First-principles data

| compound | symmetry | method | result | lab value |
|---|---|---|---|---|
| cubic Rb2AgCuF6 | Fm-3m, cubic | HSE | computed lowest direct bandgap 2.12 eV; ρ 4.75 g/cm^3 | - |
| orthorhombic Ba3TiTc2O9 | Amm2, orthorhombic | r²SCAN | computed lowest direct bandgap 1.43 eV | - |
| NaFe2Cl7 | C2/c | r2SCAN+U+rVV10 | computed lowest direct bandgap 2.03 eV | - |
| monoclinic Rb2HgBr4 | P21/m, monoclinic | HSE | computed lowest direct bandgap 3.39 eV | - |
| monoclinic Gd2O3 | - | GGA-PBE | computed lowest direct bandgap 3.02 eV | optical gap = 5.1 eV (roughly, at an unstated temperature, by electron energy-loss spectroscopy, on a thinned polycrystal) |
| tetragonal Mn2SiO4 | I-42d, tetragonal | r²SCAN | computed lowest direct bandgap 2.62 eV | - |
| NbOI3 | C2 | HSE | computed lowest direct bandgap 1.57 eV | - |
| orthorhombic CsMn2Be2As3 | Pmma, orthorhombic | r2SCAN+rVV10 | computed lowest direct bandgap 1.03 eV | - |
| monoclinic NaCuFe2Se4 | P21, monoclinic | r²SCAN | computed lowest direct bandgap 0.87 eV | - |
| monoclinic WSeBr3 | C2/m, monoclinic | HSE | computed lowest direct bandgap 1.82 eV | - |
| LaSiTe3 | P21/c | HSE | computed lowest direct bandgap 2.23 eV | - |
| orthorhombic K2O2 | Immm, orthorhombic | HSE | computed lowest direct bandgap 4.13 eV | - |
| CsAu3S2 | P-3m1 | HSE | computed lowest direct bandgap 3.43 eV; ρ 6.59 g/cm^3; energy relative to competing phases -44 meV/atom | - |
| Li3NpN3 | Pm-3m | r²SCAN | computed lowest direct bandgap 1.14 eV | - |
| tetragonal LaMn2F7 | I4/mmm, tetragonal | r²SCAN | computed lowest direct bandgap 3.83 eV | - |
| NaCaCrH6 | F-43m | r²SCAN | computed lowest direct bandgap 3.15 eV | - |
| trigonal VO2F | P32, trigonal | r2SCAN+U | computed lowest direct bandgap 2.60 eV | - |
| orthorhombic MnFeSiO4 | Cmc21, orthorhombic | HSE | computed lowest direct bandgap 2.10 eV; ρ 4.56 g/cm^3 | MnFeSiO4 (olivine, Pnma): density = 4.249 g/cm³ (298 K, X-ray diffraction) |
| orthorhombic Li2GaBO4 | C2221, orthorhombic | HSE | computed lowest direct bandgap 6.37 eV | - |
| orthorhombic RbCuAu2Te2 | Cmme, orthorhombic | HSE | computed lowest direct bandgap 1.59 eV | - |
| trigonal TlYTe2 | P-3m1, trigonal | HSE | computed lowest direct bandgap 2.02 eV | - |
| Mg3Zn2BeN4 | I212121 | HSE | computed lowest direct bandgap 2.30 eV; ρ 4.07 g/cm^3 | - |
| hexagonal Na2Al2As2O | P-6m2, hexagonal | HSE | computed lowest direct bandgap 2.74 eV | - |
| hexagonal Na3P | P63/mmc, hexagonal | GGA-PBE | computed lowest direct bandgap 0.41 eV | - |